DFT results

## SnZnPb₂Te₄ in R3̄m
MACE-MPA-0 (machine-learned potential) results
volume: 31.6 Å³/atom

## HfCd in P4/nmm
PBEsol results
volume: 20.6 Å³/atom

## Sn₂Mg₂Se₃Te in Cm
HSE12s results
volume: 25.7 Å³/atom

## CdBeGeO₄ in I4̄
LDA results
volume: 11.8 Å³/atom

## HfTa2O7 in Pa-3
PBEsol results
volume: 19.5 Å³/atom

## ZrS₂ (zirconium(IV) sulfide) in P6₃mc, -3% equibiaxial strain in (0001)
BEEF-vdW results
volume: 23.8 Å³/atom

## AlCa₃O in Pm3̄m, uniaxial [110] strain of -1%
r2SCAN results
remark: doubtful: the k-mesh, or the interpolation on it, may be too coarse
volume: 22.3 Å³/atom

## Al₄PAs₂Sb in I4̄
LDA results
volume: 23.1 Å³/atom

## RhIrSrO₆ in P312
MACE-MPA-0 (machine-learned potential) results
volume: 14.5 Å³/atom

## CdAu₂Ce in Fm3̄m
r2SCAN results
volume: 22.1 Å³/atom

## FeNi2Te4 in C2/m
N12 results
volume: 18.8 Å³/atom

## TaHfGe in Ima2
LDA results
volume: 17.2 Å³/atom

## Al₂V₆C in Immm
PET-OMat-S (machine-learned potential) results
remark: doubtful
volume: 13.1 Å³/atom

## PbSnCa₆NF in F4̄3m
SevenNet-0 (machine-learned potential) results
volume: 24.2 Å³/atom

## AlAgCo₂ in P3m1
HSE06 results
volume: 14.3 Å³/atom

## BaTa₂O₆ (barium metatantalate) in C2/m
vdW-DF2 results
volume: 16.7 Å³/atom

## AuSbS₂ in Cm
PET-MAD-S 1.6+D3(BJ) (machine-learned potential) results
volume: 23.5 Å³/atom

## zinc-blende BeSe in F-43m, at 20 GPa
GFN1-xTB (tight binding) results
volume: 14.5 Å³/atom

## W4NbMo3 in Cm
r2SCAN results
volume: 16.0 Å³/atom

## Pt in Fm-3m, +3% uniaxial strain along [111]
r2SCAN results
volume: 15.4 Å³/atom
lab value: unstrained Pt (Fm-3m): volume = 15.09 Å³/atom (diffraction)

## PbSrBa₂Se₄ in P2/m, +2.25% equibiaxial strain in (001)
r2SCAN results
volume: 34.1 Å³/atom

## CdZn₂HgSSe₃ in Cm, +0.75% equibiaxial strain in (001)
r2SCAN results
volume: 25.0 Å³/atom

## WSi2 in Fmmm
vdW-DF3-opt1 results
volume: 13.6 Å³/atom
lab value: WSi2 (I4/mmm): volume = 13.48 Å³/atom (diffraction)

## CoPtNi₂ in P4/mmm
EAM (force field) results
volume: 11.6 Å³/atom

## VAg₂PO₆ in C2/m, P = 2 GPa
MACE-MPA-0 (machine-learned potential) results
volume: 12.8 Å³/atom
lab value: VAg2PO6 (C2/m) at ambient pressure: volume = 12.33 Å³/atom (diffraction)

## GaIn₃As₃Sb in Pm, uniaxial [001] strain of +0.75%
r2SCAN results
volume: 28.8 Å³/atom

## CsGeSbI₆ in P312
LAK results
volume: 50.8 Å³/atom

## CsCl-type rhodium aluminide
r²SCAN+SOC results
volume: 13.2 Å³/atom

## AlSn₃Ca₂ in P1
HSE06 results
volume: 27.0 Å³/atom

## Ca₂Se₃ in I4₁md
r2SCAN results
volume: 24.9 Å³/atom

## Y₂C (diyttrium carbide) in P6₃/mmc
PBEsol results
volume: 22.6 Å³/atom
lab value: Y2C (R-3m): volume = 22.71 Å³/atom (diffraction)

## Cd₃Mg₂STe₄ in R3m
HSE06 results
volume: 32.4 Å³/atom